Benchmark for CsCdSb (P4/nmm)

### Lattice constant c
| source | value | notes |
|---|---|---|
| PBEsol | 8.852 Å | calculated |
| r2SCAN | 9.016 Å | calculated |
| measured | 8.89 Å | single crystal, 100 K, single-crystal X-ray diffraction |

### Lattice constant a
| source | value | notes |
|---|---|---|
| r2SCAN | 4.972 Å | calculated |
| PBEsol | 4.896 Å | calculated |
| measured | 4.888 Å | single crystal, 100 K, single-crystal X-ray diffraction |